Computed values

According to PBEsol, ZnBe3S3Se (space group No. 160) has an average volume per atom of 16.1 A^3/atom.

At the HSE06 level, BiInSe4 (space group No. 13) (remark: without LO-TO splitting) shows a maximum zone-center phonon frequency (no LO-TO splitting) of 275 cm⁻¹.

According to HISS, NbSb (space group P213) has an average volume per atom of 19.5 A^3/atom.

At the MS2 level, BeO (space group F-43m) (+1% biaxial strain in the (110) plane) shows an average volume per atom of 6.9 A^3/atom. Experiment gives unstrained BeO (P63mc) a volume of 6.90 Å³/atom (diffraction).

At the PET-MAD-S 1.6 (machine-learned potential) level, BaZnGa2Al (space group I-4m2) (+2% uniaxial strain along [001]) shows an average volume per atom of 22.4 A^3/atom.

According to EAM (force field), TaNi2Al (space group Fm-3m) (remark: without LO-TO splitting) has a maximum zone-center phonon frequency (no LO-TO splitting) of 274 cm⁻¹.

According to HSE06, Ru2CaSb2 (space group No. 139) has an elastic constant C33 of 161.4 GPa, an elastic constant C44 of 34.54 GPa, a Hill-averaged Poisson ratio of 0.301, a longitudinal sound velocity vl (polycrystalline) of 4.755 km s⁻¹, a speed of sound (shear waves, polycrystal) of 2.537 km s⁻¹ and a θD from the mean sound velocity of 304.1 K.

According to SevenNet-0 (machine-learned potential), TlRb2CO3F (space group No. 11) has a highest zone-center phonon frequency of the computed cell of 1426 cm⁻¹.

At the r2SCAN level, PbZnAsSb (space group No. 9) shows a mean bond length between the Pb site and its 4 nearest neighbours of 2.825 Å.

According to HLE17, TiAs2O6F2 (space group No. 164) (remark: doubtful) has a hole eff. mass (directional harmonic avg.) of 2.493 m₀.

According to HSE06, CrVO4-type VInO4 (biaxially strained by +1.5% in the (100) plane, cell otherwise fixed) has a calculated bandgap energy of 4.67 eV.

According to MGGAC, MoWBa2O8 (space group No. 82) (remark: doubtful) has a hole eff. mass (directional harmonic avg.) of 3.485 m₀.

At the evGW0@r2SCAN level, Ga2BaSiSe6 (space group No. 1) shows a calculated bandgap energy of 3.58 eV. Experiment gives Ga2BaSiSe6 (trigonal, R3) a band gap of 2.88 eV.

At the r2SCAN+D3(BJ) level, AlLiO2 (space group No. 122) shows a calculated bandgap energy of 6.00 eV.

According to MS-B86bl, V3TaHf2C4 (space group No. 5) has a formation energy from the elements of -0.67 eV per atom.

At the PET-OMAD-S (machine-learned potential) level, YLiTe2 (space group No. 166) shows an elastic constant C44 of 19.06 GPa, a Hill-averaged Poisson ratio of 0.202, a longitudinal sound velocity vl (polycrystalline) of 3.346 km s⁻¹, a speed of sound (shear waves, polycrystal) of 2.045 km s⁻¹ and a θD from the mean sound velocity of 222.7 K.

According to HSE06, Ni3CoLa4Ca2 (space group No. 8) (biaxially strained by +2% in the (001) plane, cell otherwise fixed) has a DOS within ~0.2 eV of EF of 0.698 states/eV per atom, a ΔE vs. the undeformed cell of 6.912 meV atom⁻¹ and an avg. in-plane stress (+ = tension) of 1.962 GPa.

At the HSE06 level, hexagonal VSi2 (remark: without LO-TO splitting) shows a maximum zone-center phonon frequency (no LO-TO splitting) of 449 cm⁻¹.

At the WC level, CsPb2F5 (space group I4/mmm) shows a hole eff. mass (directional harmonic avg.) of 0.873 m₀, an elastic constant C11 of 90.71 GPa, an elastic constant C12 of 49.67 GPa, an elastic constant C13 of 3.12 GPa and an elastic constant C33 of 26.78 GPa.

At the r2SCAN level, Zr3Nb3Ir2 (space group R32) (on the lattice of Ti3Nb3Ir2) shows a DOS within ~0.2 eV of EF of 0.700 states/eV per atom.

At the PBEsol level, Bi2ScNaO6 (space group No. 146) (biaxially strained by -1.5% in the (0001) plane) shows a calculated bandgap energy of 0.84 eV.

According to r2SCAN, LuNaK2F6 (space group No. 87) has a calculated lowest direct band-gap energy E_dir of 6.378 eV.

According to r2SCAN, SnHgN2 (space group No. 122) (at the lattice parameters of CdSnN2) has a min. optical phonon freq. at Γ (imag. as negative) of 53.48 cm⁻¹.

At the HSE06+BSE level, TaLiF6 (space group No. 225) shows an Eb (lowest direct exciton) of 4.090 eV, a lowest optically allowed excitonic transition energy of 5.313 eV and a refractive index at 589 nm including excitonic effects of 1.505.